First-principles data

Crystal, Space group, Method, Result, measured
C₁₄H₁₄O₃P₂S, No. 2, HSE06, calculated min. direct gap 4.37 eV; calculated E_gap with SO coupling 4.35 eV, -
Ag3AsSe4, Pmn21, HSE06, calculated min. direct gap 0.97 eV; calculated E_gap with SO coupling 0.92 eV, -
K₅PaO₅, No. 12, HSE06, calculated min. direct gap 3.61 eV; calculated E_gap with SO coupling 3.31 eV; calculated min. direct gap (incl. SOC) 3.33 eV, -
K3ZrIr2O9, P63/mmc, HSE06, calculated min. direct gap 0.57 eV, -
TlNpS₂Cl, No. 11, r²SCAN+rVV10, calculated min. direct gap 1.03 eV; calculated E_gap with SO coupling 0.84 eV, -
La₃MnAlS₇, No. 173, HSE06, calculated min. direct gap 3.11 eV, -
2H-WSe2, P63/mmc, HSE06, calculated min. direct gap 1.94 eV; calculated E_gap with SO coupling 1.41 eV; calculated min. direct gap (incl. SOC) 1.68 eV, "smallest direct gap = 1.69 eV (0 K, reflectance of the A exciton), band gap = 1.2 eV (indirect)"
PbMnPa₂O₈, No. 65, HSE06, calculated min. direct gap 1.19 eV; calculated E_gap with SO coupling 0.60 eV, -
Na2Sc2RhO6, C2/m, HSE06, calculated min. direct gap 1.96 eV, -
SrZnPH, P4/nmm, HSE06, calculated min. direct gap 1.61 eV; calculated E_gap with SO coupling 1.60 eV, -
KYMnSe₃, No. 63, r²SCAN+rVV10, calculated min. direct gap 2.10 eV, -
C14H18BrNOS, P21, HSE06, calculated min. direct gap 4.73 eV; calculated E_gap with SO coupling 4.68 eV, -
CsCaTiBr₆, No. 5, HSE06, calculated min. direct gap 2.66 eV, -
Rb₂TcH₉, No. 189, HSE06, calculated min. direct gap 6.17 eV; calculated E_gap with SO coupling 6.02 eV, -
Y₂CoGeO₆, No. 14, HSE06, calculated min. direct gap 4.42 eV, -
Zn₂MnPN₄, No. 121, HSE06, calculated min. direct gap 1.29 eV, -
BaVOF₄, No. 43, HSE06, calculated min. direct gap 4.18 eV, -
oxygen, No. 69, HSE06, calculated min. direct gap 4.41 eV, -
C₅H₅Br₃GaN, No. 14, HSE06, calculated min. direct gap 4.83 eV; calculated E_gap with SO coupling 4.76 eV, -
Sr2CoSi2O7, P-421m, HSE06, calculated min. direct gap 4.59 eV, -
K₂SnCl₄F₂, No. 12, HSE06, calculated min. direct gap 4.69 eV; calculated E_gap with SO coupling 4.69 eV; calculated min. direct gap (incl. SOC) 4.69 eV, -
BaYInO₄, No. 14, HSE06, calculated min. direct gap 4.19 eV; calculated E_gap with SO coupling 4.20 eV, -
T2-MgAl₂C₂, -, HSE06, calculated min. direct gap 3.84 eV; calculated E_gap with SO coupling 2.49 eV, -
Y₂SnSe₄, No. 227, HSE06, calculated min. direct gap 1.75 eV; calculated E_gap with SO coupling 1.66 eV; calculated min. direct gap (incl. SOC) 1.66 eV, -